Calculated properties

When Na3Nb2S11 [C2/c, No. 15] is calculated with DFT-LDA, the hole effective mass (harmonic mean over directions) is 1.693 m_0.
We ran AM05 on Pd4PtSe [C2/m, No. 12] (on the lattice of Pd4PtTe) and found that its mean density of states in a window of roughly ±0.2 eV centred on EF is 1.193 states/eV per atom.
When ordered ScSe0.2S0.8 [Immm, No. 71] is calculated with DFT-LDA, the mean density of states in a window of roughly ±0.2 eV centred on EF is 0.568 states/eV per atom.
Measurements on HfS3 (monoclinic ZrSe3-type, P21/m) find a smallest direct gap of 2.3 eV (nanostructure, UV-vis-NIR absorption). When HfS3 (hafnium trisulphide) [P2_1/m, No. 11] (+3% uniaxial strain along [100], other dimensions held) is calculated with rev-vdW-DF2, the computed minimum direct band gap is 1.145 eV.